First-principles data

Formula & Space group & Functional & K$_{0}$ [GPa] & experimental value \\
\hline
ZrWC & Pm & PET-MAD-S 1.6 (machine-learned potential) & 217 & - \\
trigonal WRu$_{3}$N$_{4}$ & #164 & PET-MAD-S 1.6 (machine-learned potential) & 209 & - \\
tetragonal niobium(III) nitride (NbN) & #109 & PET-OMAD-S (machine-learned potential) & 294 & NbN (hexagonal epsilon, P63/mmc): bulk modulus 373 GPa (ceramic, 300 K, ultrasonic measurements) \\
YP & Fm-3m & optB86b-vdW & 90 & - \\